Calculated properties

compound & space group & system & method & remark & result & measured \\
\hline
MgCdZnSe$_3$ & No. 156 & on the lattice of MgCdZnS3 & r2SCAN meta-GGA & - & hole mass (harmonic mean over directions) 0.382 m_e & - \\
Y$_2$InN$_3$ & No. 164 & - & TPSS & doubtful & hole mass (harmonic mean over directions) 0.563 m_e & - \\
Ge & No. 194 & - & DFT (PBE) & without LO-TO splitting & top optical phonon 105 cm⁻¹ & highest zone-centre phonon = 299 cm⁻¹ (4-layer polytype, powder, Raman) \\
La2MnVO6 & P4/mmm & - & rSCAN & - & net moment 0.60 μB per atom & - \\
Sn$_3$SiO$_8$ & No. 65 & +1% uniaxial strain along [001] & HSE06@PBE & - & calculated band gap 2.66 eV & - \\
SnZnO2 & P4mm & - & vdW-DF & - & volume 18.1 Å³ per atom & - \\
Zr$_5$CN$_4$ & No. 166 & +0.8% biaxial strain in the (10-10) plane & PET-OMat-S (machine-learned potential) & - & volume 12.5 Å³ per atom & - \\
Zn$_5$S$_4$Se & No. 160 & - & PW91 & - & volume 20.6 Å³ per atom & - \\
Nb$_2$MnFe & No. 123 & - & WC & doubtful & mean Fermi velocity 3.162 10⁵ m/s & - \\
Cd3ZnSe4 & P3m1 & - & DFT (PBEsol) & - & volume 26.8 Å³ per atom & - \\
ScYAl$_2$O$_6$ & No. 164 & - & DFT (PBEsol) & - & hole mass (harmonic mean over directions) 1.142 m_e & - \\
Pb2HfSnO6 & Amm2 & - & DFT (PBE) & - & energy of formation -1.94 eV per atom & - \\
Hg$_2$ZnTe$_3$ & No. 5 & - & DFT (PBEsol) & - & lattice constant a 7.438 Å; lattice constant b 4.572 Å; lattice constant c 10.04 Å; density 8.270 g/cm³; mean distance to the nearest neighbour 2.682 Å; β of the conventional cell 92.48 ° & - \\
Cu4MgPb & P-6m2 & at 10 GPa & r2SCAN meta-GGA & - & density of states within about 0.2 eV of the Fermi level 0.164 states/eV per atom & - \\
LiInO2 & P63/mmc & at 4 GPa & PBE0@PBE & - & calculated smallest direct gap 4.077 eV & - \\
zincblende InP & No. 216 & - & GFN1-xTB (tight binding) & - & volume 26.7 Å³ per atom & volume = 25.03 Å³/atom (diffraction) \\
Mo$_4$S$_5$SeTe$_2$ & No. 156 & -3% biaxial strain in the (0001) plane & rev-vdW-DF2 & - & strain normal to the (0001) plane 1.367 % & - \\
K$_2$WCl$_6$ & No. 225 & at 1 GPa & DFT (PBEsol) & - & lattice constant a 9.525 Å; density 3.650 g/cm³; mean distance to the nearest neighbour 2.576 Å; mean distance from the W site to its 6 nearest neighbours 2.350 Å & K2WCl6 (K2PtCl6 type, Fm-3m) at ambient pressure: a = 9.88 Å \\
LaNdO3 & P3m1 & -1% biaxial strain in the (0001) plane & DFT (PBE) & - & largest spin moment on one atom 2.797 μB; energy relative to the unstrained cell 2.527 meV/atom; mean in-plane stress, positive in tension -2.374 GPa & - \\
InGaP$_2$ & No. 156 & - & DFT (PBEsol) & - & shear modulus (Hill average) 39.40 GPa; Young's modulus (Hill average) 100.2 GPa; elastic constant C11 127.1 GPa; elastic constant C12 48.57 GPa; elastic constant C13 37.05 GPa & - \\
hexagonal close-packed Lu & - & - & PBEsol+SOC & - & density of states within about 0.2 eV of the Fermi level 1.646 states/eV per atom; mean Fermi velocity 2.908 10⁵ m/s & - \\
GaBAsSb & No. 25 & - & DFT (PBE) & without LO-TO splitting & top optical phonon 546 cm⁻¹ & - \\
HfZrS$_4$ & No. 1 & - & r²SCAN+D3(BJ) & - & density 4.909 g/cm³; mean distance to the nearest neighbour 2.539 Å; lattice constant a 6.891 Å; lattice constant b 7.295 Å; lattice constant c 11.27 Å & - \\
K$_2$SeO & No. 186 & +1.6% uniaxial strain along [0001] & DFT-LDA & - & lattice constant a 4.626 Å; lattice constant c 9.923 Å; density 3.127 g/cm³; mean distance to the nearest neighbour 2.356 Å; shortest distance from K to its first shell of neighbours 2.713 Å; longest distance from K to its first shell of neighbours 3.576 Å & - \\
Ge$_4$Si$_5$C$_3$ & No. 156 & - & SCAN & doubtful: it includes the strain energy of another functional's geometry & energy of formation 0.78 eV per atom & - \\
Ge$_2$Si$_3$ & No. 166 & - & LAK & - & volume 21.8 Å³ per atom & - \\
Pt$_4$BC & No. 139 & - & WC & - & density of states within about 0.2 eV of the Fermi level 0.315 states/eV per atom & - \\
Mo$_2$S$_3$Te & No. 156 & - & DFT-LDA & doubtful: it includes the strain energy of another functional's geometry & energy of formation -0.85 eV per atom & - \\
WMo$_3$S$_6$Se$_2$ & No. 8 & - & PET-OMAD-S+D3(BJ) (machine-learned potential) & - & bulk modulus 78 GPa & - \\
TaI$_4$ & No. 124 & - & DFT (PBEsol) & - & elastic constant C11 5.20 GPa; elastic constant C12 -0.14 GPa; elastic constant C13 0.10 GPa; elastic constant C33 79.50 GPa; elastic constant C44 -1.23 GPa & - \\
Ir4Mn3Al & Im-3m & - & MACE-MPA-0 (machine-learned potential) & - & volume 14.0 Å³ per atom & - \\
ZnSiSe3 & Cm & - & HSE06@PBE & - & calculated smallest direct gap 1.210 eV & - \\